First-principles data

[rVV10] rhombohedral MoI₆ in R3̄, No. 148, 8 GPa: volume = 29.6 Å³/atom
[r2SCAN+D3(BJ)] hexagonal LaPt₂Zn₃ in P6/mmm, No. 191: volume = 17.8 Å³/atom
[r2SCAN+SOC] Mg4Cu3Ga in P4/mmm: volume = 15.9 Å³/atom
[SevenNet-l3i5 (machine-learned potential)] wurtzite-stannite CdCu₂SiS₄: volume = 19.5 Å³/atom [lab value: volume 19.24 Å³/atom (diffraction)]
[PET-OMAD-S (machine-learned potential)] orthorhombic Zn₄SnS₃Se₂ in Imm2, No. 44: volume = 18.2 Å³/atom
[r2SCAN] rhombohedral LuScCS in R3m, No. 160: volume = 16.3 Å³/atom
[PBEsol] orthorhombic La₆CuNi₃ in Amm2, No. 38: volume = 24.4 Å³/atom
[SCAN] tetragonal ordered Sn₀.₂₅Si₀.₇₅ in P4̄m2, No. 115, ε_[100] = +1.5%, uniaxial: volume = 23.4 Å³/atom